Simulation summary

HSEsol run on stishovite (SiO2) [P42/mnm], (001) surface, 9.4 Å film finished: theoretical Eg = 4.45 eV; vs lab value: bulk SiO2 (P42/mnm): optical gap = 8.75 eV (single crystal, 290 K, optical absorption threshold)
HSE06 run on monoclinic Hf2Nb2CN3 [P2/m, monoclinic], (110) slab, 5.3 Å thick film finished: theoretical Eg = 0.00 eV
HSE06 run on tetragonal ordered InP0.8As0.2 [I-4, tetragonal], (100) slab, 14.0 Å thick film finished: theoretical Eg = 1.52 eV
HSE06 run on monoclinic CoAgCu [C2/m, monoclinic] finished: theoretical Eg = 0.00 eV
r2SCAN run on orthorhombic Ga3NPSb [Imm2, orthorhombic], (100) slab, 3.7 Å thick film finished: theoretical Eg = 0.00 eV
HSE06 run on rhombohedral Hg4SrZn3O8 [R-3m, rhombohedral] finished: theoretical Eg = 2.53 eV
HSE06 run on Hf3GaN [Cmcm], (110) surface, 9.5 Å film finished: theoretical Eg = 0.00 eV
HSE06 run on trigonal ordered In0.75Al0.25Sb [P3m1, trigonal], (11-20) slab, 6.8 Å thick film finished: theoretical Eg = 1.17 eV
PBEsol run on orthorhombic Hf2Zr2NbN5 [Imm2, orthorhombic] finished: theoretical Eg = 0.00 eV
evGW0@r2SCAN run on TeAsI [P21/m] finished: theoretical Eg = 1.47 eV
HSEsol run on orthorhombic MgHgZnS3 [Imm2, orthorhombic] finished: theoretical Eg = 2.14 eV
HISS run on orthorhombic RhCu5Al6 [Cmmm, orthorhombic] finished: theoretical Eg = 0.00 eV
HSE06 run on orthorhombic Ag7Cu3 [Amm2, orthorhombic], (010) slab, 7.9 Å thick film finished: theoretical Eg = 0.00 eV
r2SCAN run on monoclinic Co3Si3Ge [Cm, monoclinic] finished: theoretical Eg = 0.00 eV
HSE06 run on Co2AgSn4 [R-3m], (0001) surface, 9.0 Å film finished: theoretical Eg = 0.00 eV
HISS+SOC run on tetragonal WPd4 [I4/m, tetragonal], (001) slab, 7.6 Å thick film finished: theoretical Eg = 0.00 eV
HSE06 run on TaMnPt2 [I4/mmm], (100) surface, 3.9 Å film finished: theoretical Eg = 0.00 eV
rVV10 run on monoclinic RuTlOCl4 [C2/m, monoclinic], 2D sheet, 2 layers thick finished: theoretical Eg = 0.00 eV
HSEsol run on BaSn2Ge2 [I4/mmm], (100) surface, 4.9 Å film finished: theoretical Eg = 0.00 eV
r2SCAN run on orthorhombic RbHg2InTe4 [I222, orthorhombic], (010) slab, 4.4 Å thick film finished: theoretical Eg = 2.46 eV
r2SCAN run on GeO2 [Pna21], (010) surface, 14.3 Å film finished: theoretical Eg = 2.86 eV; vs lab value: bulk GeO2 (rutile, P42/mnm): band gap = 4.6 eV
LDA run on monoclinic Zr5S2 [C2/c, monoclinic], (001) slab, 9.6 Å thick film finished: theoretical Eg = 0.00 eV
rev-vdW-DF2 run on rhombohedral ordered MoSe1.75S0.25 [R3m, rhombohedral] finished: theoretical Eg = 0.87 eV
r2SCAN run on RbMo3Se3 [P63/m] finished: theoretical Eg = 0.00 eV
PBEsol run on WRh5 [Amm2], (010) surface, 8.2 Å film finished: theoretical Eg = 0.00 eV
LDA run on NiI3 [R-3], sheet, 2 layers finished: theoretical Eg = 0.00 eV
HSE06 run on tetragonal Hf5Ru4In [P4/mmm, tetragonal], (101) slab, 9.4 Å thick film finished: theoretical Eg = 0.00 eV
LDA run on 1T-tantalum ditelluride [P-3m1, trigonal], 2D sheet, 1-layer-thick film finished: theoretical Eg = 0.00 eV; vs lab value: bulk TaTe2 (C2/m): band gap = 0 eV (metallic, no gap)
HSE03+SOC run on Sc3SiN, thin (100)-oriented layer, about 9 Å thick, orientation given in the ordered crystal's axes, with indium in place of the outermost scandium finished: theoretical Eg = 0.00 eV
r2SCANh run on La4Se3S5 [P1] finished: theoretical Eg = 1.05 eV
r2SCAN run on Au2Cu8Si, thin (100)-oriented layer, about 13 Å thick, orientation given in the ordered crystal's axes, with silver in place of the outermost gold finished: theoretical Eg = 0.00 eV
BEEF-vdW run on titanium trialuminide, thin (111)-oriented layer, ~11 Å thick, outermost Al replaced by Co finished: theoretical Eg = 0.00 eV